Na2S2O5 (P21/c): calculated and measured properties

Formation energy: calculated: r²SCAN -1.636 eV/atom | measured: -1460.7 kJ/mol, or -1.6821 eV/atom (formation enthalpy, 298 K); -347.4 kcal/mol, or -1.674 eV/atom (formation enthalpy); -1478 kJ/mol, or -1.702 eV/atom (formation enthalpy)
Volume: calculated: r²SCAN 14.88 Å³/atom | measured: 14.71 Å³/atom (153 K, diffraction)